Simulation summary

* tetragonal LiCuIn2Te4 (I-4): HSE06 hybrid DFT net spin moment 0.00 μ_B/atom
* CsHg (P-1): r²SCAN+rVV10 V/N 45.6 Å³/atom
* triclinic Ti2Ta4Nb5(11-2) (P-1): r2SCAN meta-GGA surface energy 2.29 J m⁻²
* tetragonal Zr3Sb(110) (I-4): r2SCAN meta-GGA E_vac − EF 3.40 eV
* RaTaS3 (P63/mmc), (11-20) surface: r²SCAN+rVV10 surface energy 0.56 J m⁻²
* cubic K4SrU3O12 (Im-3m): r2SCAN meta-GGA E_f -3.04 eV/atom
* trigonal Sc3AgGa2(01-13) (P-3m1): r2SCAN meta-GGA surface energy 1.36 J m⁻²
* cubic Pt6CuSn (Fm-3m): MS2 net spin moment 0.00 μ_B/atom
* tetragonal ZrPd4Au4 (I4/mmm): r2SCAN meta-GGA net spin moment 0.00 μ_B/atom
* tetragonal ordered ZnGe0.5Si0.5P2 (I-4): HSE06 with spin-orbit coupling where it matters, averaged at 300 K, over all directions average effective mass of holes with the HSE06 hybrid functional 0.48 m_0
* orthorhombic Gd3B2N4(121) (Immm): r2SCAN meta-GGA surface energy 1.41 J m⁻²
* hexagonal RbCu2In9 (P6/mmm): r²SCAN+rVV10 relative area of the {0001} form in the equilibrium morphology 10.3 %
* trigonal Ho2O2Se(01-11) (P-3m1): r²SCAN+rVV10 (remark: 4f levels left out) CBM depth below vacuum (semi-local functional) 2.64 eV, ionization energy (IE) calculated with a semilocal XC functional 5.16 eV
* triclinic GeVO(PO4) (P-1): r²SCAN+U bulk elastic modulus 43 GPa
* hexagonal Yb5Si3 (P6_3/mcm): r2SCAN meta-GGA E_f -0.61 eV/atom; vs lab value: formation enthalpy = -386.4 kJ/mol (298 K, Knudsen effusion mass spectrometry and weight loss)
* hexagonal InTi3N2(10-10) (P6_3/mmc): r2SCAN meta-GGA r2SCAN-calculated energy of nondissociative adsorption of H2O -0.79 eV
* tetragonal Li3MgAg6(111) (P4mm): r2SCAN meta-GGA surface energy 0.84 J m⁻²
* tetragonal Hf4CN (I4_1md): r2SCAN meta-GGA ρ 12.97 g/cc, formation energy with respect to competing phases 36 meV/atom, cohesive energy 7.41 eV/atom, density of states at the Fermi level 0.42 per eV per atom
* rhombohedral CaZrN2(10-14) (R-3m): r2SCAN meta-GGA CBM depth below vacuum (semi-local functional) 2.67 eV, ionization energy (IE) calculated with a semilocal XC functional 3.50 eV
* Cu3AsSe2S2 (C2): r²SCANh calculated direct band gap 0.50 eV, ρ 5.16 g/cc, formation energy with respect to competing phases 7 meV/atom
* vulcanite CuTe (Pmmn): rev-vdW-DF2 net spin moment 0.00 μ_B/atom
* Nb4O5 (Cmmm): r2SCAN meta-GGA area-averaged γ of the equilibrium crystal shape (ECS) 1.162 J m⁻², largest {hkl} Wulff area fraction 53 %, flatness of the Wulff construction 2.07, elongation of the equilibrium crystal shape 1.19, sphericity of the equilibrium crystal shape 0.79, E_form (5 nm NP) -2.255 eV/atom
* tetragonal ordered Mg0.5Hg0.25Zn0.25S (I-4): HSE06 hybrid DFT calculated direct band gap 2.95 eV, calculated band gap with SOC 2.92 eV
* monoclinic Nb3Mo7(401) (C2/m): r²SCAN+rVV10 E_vac − EF 3.90 eV